Simulation summary

At the rev-vdW-DF2 level, a 2D sheet of GeBi$_2$SeTe$_3$ in R3m (1L) (remark: doubtful) shows a work function of 5.0 eV.

According to SevenNet-l3i5 (machine-learned potential), brookite (titanium dioxide) has a volume of 11 Å³ per atom. Experiment gives it a volume of 10.72 Å³/atom (diffraction).

According to r2SCAN, Fe on the Al site (FeAl) (site 4 of 4) in Al$_4$P$_3$Sb in R3m (1 out of 16) has a substitution energy of 2.0 eV.

At the PBEsol level, CuPt-ordered InGaSb$_2$ in R3m shows a density of states within about 0.4 eV of the Fermi level of 0.045 states/eV per atom.

According to r2SCAN, a platinum dialuminide(100) slab in I4/mcm (9.1 Å slab) has a surface energy of 1.5 J/m².

According to PBE, a LiSiNO(100) slab in Pca2$_1$ (5.2 Å slab) has an electron affinity of 2.4 eV.

At the r2SCAN level, a HfMoAs$_2$(010) slab in Imm2 (5.3 Å slab) shows a density of states within about 0.2 eV of the Fermi level of 0.761 states/eV per atom.

According to PBE, W on the Nb site (WNb) in rhombohedral perovskite potassium niobate (25% W-doped) has a lattice constant a of 5.673 Å, a lattice constant c of 6.948 Å, a mean distance from the doped site to its 3 nearest neighbours of 1.957 Å and a change in volume per atom of -3.654 %.

According to HSE06@PBE, thallium chloride in Fm$\bar{3}$m has a computed band gap of 3.3 eV. Measurements on TlCl (Pm-3m) find a band gap of 3.2 eV (single crystal, luminescence excitation spectra).

According to PBE+D3(BJ), a 2D sheet of H$_2$ZnO$_2$ in P$\bar{3}$m1 (number of layers: 2) has an electron affinity of 1.5 eV.

At the HSE06 level, a β-magnesium silicide(110) slab (6.7 Å slab) shows an ionization potential of 4.3 eV.

At the PBE+D3(BJ) level, a 2D sheet of WSSe in P$\bar{3}$m1 (number of layers: 3) (remark: doubtful) shows an electron affinity of 4.3 eV.

According to rev-vdW-DF2, O substituting for Cl in Cs2LiInCl6 in Fm-3m (16.7% O) has a net spin moment of the cell of 1 μB and a largest spin moment on one atom of 0.615 μB.

According to PBE+D3(BJ), a 2D sheet of TiMoSe$_4$ in Pmma (1L) has a cleavage energy of 0.6 J/m².

At the PBE level, the (11-20) surface of Hg2PBr in R3m (8.7 Å film) shows an ionization potential of 5.4 eV.

At the r2SCAN level, C in Fd-3m shows a computed smallest direct gap of 5.843 eV. As measured, C (Fd-3m) has a smallest direct gap of 7.2 eV (diamond, 298 K).